DFT results

According to DFT-PBEsol, SnTe (stannous telluride) [P6_3/mmc] has a K0 of 43 GPa. Experimentally, SnTe (cubic, Fm-3m) has a bulk modulus of 44.7 GPa (single crystal, 150 K, from single-crystal elastic constants).
At the SCAN+rVV10 level, ZrCoGe2 [P4/nmm] shows a reflectance at 589 nm of 55.24 %, a n(589 nm) of 3.002, an absorption index k at 589 nm of 3.289, a n(193 nm) of 1.712 and an absorption index k at 193 nm of 2.355.
At the DFT-r2SCAN level, C5CuFeN6O [I4mm] (+1.6% biaxial (110) strain at constant perpendicular cell length) shows an average nearest-neighbour interatomic distance of 1.251 Å, a distance from iron to the closest atom in its first coordination shell of 1.651 Å and a longest Fe–neighbour distance in the first coordination sphere of 1.651 Å.
At the DFT-r2SCAN level, Cu3Sn [P6_3/mmc] (-1.2% (11-20) biaxial strain) shows a lattice parameter a of 5.514 Å, a c-axis length of 4.191 Å, a crystallographic density Dx of 9.187 g/cm3, an average nearest-neighbour interatomic distance of 2.601 Å, a distance from copper to the closest atom in its first coordination shell of 2.568 Å and a longest Cu–neighbour distance in the first coordination sphere of 3.041 Å. As measured, unstrained Cu3Sn (orthorhombic Cu3Ti type, Pmmn) has a density of 8.9 g/cm³.
At the PET-OMat-S+D3(BJ) (machine-learned potential) level, Al2AsGaInP2Sb [Cm] (-2% (010) biaxial strain) shows an elastic strain energy of 6.745 meV/atom and a direction-averaged in-plane stress σip (positive for tension) of -2.216 GPa.
According to DD-RSH-CAM, Al6GaN8Sc [P3m1] has a lowest photon energy hν with α ≥ 10 μm⁻¹ of 5.860 eV, a reflectance at 589 nm of 11.70 %, a n(589 nm) of 2.040, an absorption index k at 589 nm of 0.000, a n(193 nm) of 2.479 and an absorption index k at 193 nm of 0.363.
According to DFT (LDA), CaV2O6 (calcium metavanadate) [P4/mmm] (lattice fixed to that of CaTa2O6) has a calculated band gap of 0.00 eV.
At the DFT-r2SCAN level, Bi2WO6 [C2/m] (-1.5% uniaxial strain along [010]) shows a volume per atom of 13.8 Å^3/atom. Experiment gives unstrained Bi2WO6 (C2/m) a volume of 14.40 Å³/atom (diffraction).
According to MACE-MPA-0 (machine-learned potential), CrN2Nb [Cm] has a volume per atom of 9.8 Å^3/atom.
According to DFT-PBEsol, CMoV [P3m1] has a formation energy from the elements of -0.32 eV per atom.
According to DFT-PBEsol, CaAgTe2 [P4/mmm] has an electronic density of states near the Fermi level (within about 0.2 eV) of 0.482 states/eV per atom and an average Fermi velocity of 5.360 10⁵ m/s.
At the optB88-vdW level, C6H8N2O2 [P21/c] (+2% biaxial strain in the (010) plane) shows a calculated band gap of 2.31 eV.
At the DFT-HSE06 level, As3Be2PSi2 [C2] shows a calculated band gap of 1.60 eV.
At the DFT-r2SCAN level, F7K3Mg2 [I4/mmm] shows a lattice parameter a of 3.960 Å, a c-axis length of 21.04 Å, a crystallographic density Dx of 3.009 g/cm3, an average nearest-neighbour interatomic distance of 2.158 Å, a distance from potassium to the closest atom in its first coordination shell of 2.624 Å and a longest K–neighbour distance in the first coordination sphere of 2.802 Å.
At the DFT-PBEsol level, C49 zirconium disilicide shows an electronic density of states near the Fermi level (within about 0.2 eV) of 0.230 states/eV per atom.
According to DFT-r2SCAN, KCdBiBr6 [P312] (remark: doubtful: two programs disagree under PBEsol) has a harmonic average of the effective mass of holes over crystal directions of 5.173 m0.
At the SCAN level, Al2LaPd2 [P4/nmm] (remark: doubtful: it includes the strain energy of another functional's geometry) shows a formation energy from the elements of -1.02 eV per atom.
At the DFT-r2SCAN level, In7Zn5 [Pmm2] shows a crystallographic density Dx of 7.330 g/cm3, an average nearest-neighbour interatomic distance of 2.861 Å, a lattice parameter a of 3.083 Å, a b-axis length of 9.202 Å, a c-axis length of 9.028 Å and an average distance from the Zn site to its 12 nearest neighbors of 3.027 Å.
According to DFT-PBEsol, MgPbSnTe3 [P3m1] (-1.5% uniaxial deformation along [0001]) (remark: doubtful: the gap is so narrow that the bands may be crossed or inverted) has a calculated band gap of 0.11 eV.
According to DFT-r2SCAN, Ag2Cr3S8Ta [R-3m] (spin-parallel state) has a net magnetic moment μ of 0.64 μB/atom.
According to QSGW, CdO6Sc2Sn [R3] has a calculated lowest direct bandgap of 5.402 eV.
According to PET-OMAD-S (machine-learned potential), AuGa12PtSr2 [I4/mmm] (remark: without LO-TO splitting) has a highest-frequency Γ mode without LO–TO splitting of 234 1/cm.
At the DFT-HSE06 level, BaBiCuS3 [P2_1/m] (-0.75% uniaxial deformation along [010]) shows a calculated band gap of 1.92 eV.
At the BLYP level, MgSSeTe2Zn3 [Cm] (remark: doubtful: it includes the strain energy of another functional's geometry) shows a formation energy from the elements of -0.76 eV per atom.
According to PBEsol+D3(BJ), ClCu3I2 [Imm2] has a harmonic average of the effective mass of holes over crystal directions of 0.551 m0, a Hill shear modulus of 11.73 GPa, a VRH Young's modulus of 32.80 GPa, a νH of 0.398 and a longitudinal wave velocity of the polycrystalline aggregate of 3.494 km/s.
According to DFT-PBEsol, Ir2Sc4Zn [R-3m] has an electronic density of states near the Fermi level (within about 0.2 eV) of 0.706 states/eV per atom.
At the DFT-PBEsol level, O6V2W [C2] (ferromagnetic order) shows a volume per atom of 20.0 Å^3/atom. In the lab, O6V2W (P42/mnm) shows a volume of 10.54 Å³/atom (diffraction).
At the DFT-r2SCAN level, B13O2 [R-3m] shows a crystallographic density Dx of 2.588 g/cm3, an average nearest-neighbour interatomic distance of 1.644 Å, a lattice parameter a of 5.463 Å, a c-axis length of 12.85 Å and an average distance from the O site to its 4 nearest neighbors of 1.633 Å. In experiments on it, a = 5.37, c = 12.31 Å (B4C type, rhombohedral, hexagonal axes; originally described as B7O).
According to rev-vdW-DF2, Pt2S6Ti [R-3] (pressurized to 3 GPa) has a calculated band gap of 0.22 eV.
According to r²SCAN+rVV10, MgO12V5 [C2] (-2% uniaxial deformation along [100]) has a highest spin magnetic moment among all atomic sites of 1.999 μ_B.
At the DFT-PBEsol level, AgGaS2 (silver gallium disulfide) [R-3m] shows an electronic density of states near the Fermi level (within about 0.2 eV) of 0.158 states/eV per atom and an average Fermi velocity of 3.826 10⁵ m/s.
At the DFT-HSE06 level, CrV3P4 [Pm] (on the lattice of CrMn3P4) shows an electronic density of states near the Fermi level (within about 0.2 eV) of 0.363 states/eV per atom.